DFT results

crystal & symmetry & system & experiment & functional & result \\
\hline
SiC & P3m1 & - & SiC (R3m): volume 10.34 Å³/atom (diffraction) & Tersoff (force field) & volume per atom 9.8 Å³ per atom \\
Cd2Hg2SeTe3 & Pm & - & - & Stillinger-Weber (force field) & lowest zone-center optical phonon frequency (negative if imaginary) 45.07 cm^-1 \\
Ta4Mo2RuCo & R-3m & +1% biaxial strain in the (0001) plane & - & DFT (PBE) & electronic density of states near the Fermi level (within about 0.2 eV) 0.450 states/eV per atom; spin polarization near EF 45.04 %; maximum local spin moment 1.102 Bohr magnetons \\
α-GeTe & R3m & +1.6% equibiaxial strain in (11-20) & - & DFT (PBE) & electron band mass 0.30 m_e \\